Computed values

We ran rVV10 on monoclinic TiPtSe4 [No. 10] and found that its softest optical mode frequency at q = 0 (negative if unstable) is -153.1 1/cm.
We ran DFT (r2SCAN) on Rb3Sr [Pm-3m] and found that its B0 is 4 GPa.
We ran GFN1-xTB (tight binding) on rhombohedral ordered Si3.5Ge1.5C2 [No. 160] (P = 3 GPa) and found that its DOS near EF (about ±0.4 eV) is 0.222 states/eV per atom.
When orthorhombic ordered Ga0.5Al0.5N [No. 31] (P = 2 GPa) is calculated with DFT (PBEsol), the average volume per atom is 10.8 A^3/atom.
When orthorhombic CaTiAsBr [No. 25] is calculated with DFT (PBEsol), the mass density is 4.491 g/cm3, the average nearest-neighbour interatomic distance is 2.677 angstrom, the lattice constant a is 4.172 angstrom, the b lattice parameter is 5.346 angstrom, the unit-cell parameter c is 4.025 angstrom and the mean distance d_avg of the 4 nearest atoms from the Br site is 2.707 angstrom.
When orthorhombic strontium chloride [No. 58] (fixed CaCl2 cell) is calculated with DFT (PBEsol) (remark: without LO-TO splitting), the highest optical phonon frequency at Γ is 261 1/cm.
When gallium-I (+2% [010] uniaxial strain, lateral dimensions fixed) is calculated with PET-OMat-S (machine-learned potential), the strain energy Es is 2.225 meV per atom and the uniaxial stress σ (positive in tension) is 1.704 GPa.
When cubic nickel [No. 229] is calculated with DFT (PBE), the average volume per atom is 11.0 A^3/atom. In the lab, Ni (Fm-3m) shows a volume of 10.94 Å³/atom (diffraction).
We ran MACE-MPA-0 (machine-learned potential) on tetragonal SrMnSn2 [No. 139] (remark: not the ground state) and found that its Hill shear modulus is 15.13 GPa, its VRH-averaged elastic modulus E is 39.49 GPa, its C11 is 58.77 GPa, its C12 is 20.84 GPa, its C13 is 28.02 GPa and its C33 is 37.65 GPa.
When rhombohedral ordered Sn0.5Ge0.4Si0.1 [No. 160] is calculated with DFT (PBEsol), the lattice constant a is 4.302 angstrom, the unit-cell parameter c is 53.05 angstrom, the mass density is 5.344 g/cm3 and the average nearest-neighbour interatomic distance is 2.582 angstrom.
When Hf2ZrSiO8 [I-4m2] is calculated with vdW-DF-cx, the calculated minimum vertical band gap is 4.304 eV.
When orthorhombic ordered Ba0.5Sr0.5FCl [No. 74] (-0.75% uniaxial strain parallel to [001]) is calculated with DFT (PBE), the effective mass of electrons is 0.59 m₀.
When trigonal AuInSeTe [No. 156] (P = 4 GPa) is calculated with PBE+D3, the average volume per atom is 28.7 A^3/atom.
We ran MACE-MPA-0 (machine-learned potential) on monoclinic Ti2CuAl3 [No. 8] (-1.5% isotropic strain within the (010) plane) and found that its average volume per atom is 15.1 A^3/atom.
We ran DFT (r2SCAN) on monoclinic ZrAl5C6 [No. 12] and found that its average volume per atom is 10.3 A^3/atom.
When monoclinic Co3Cu5 [No. 10] is calculated with EAM (force field), the average volume per atom is 11.5 A^3/atom.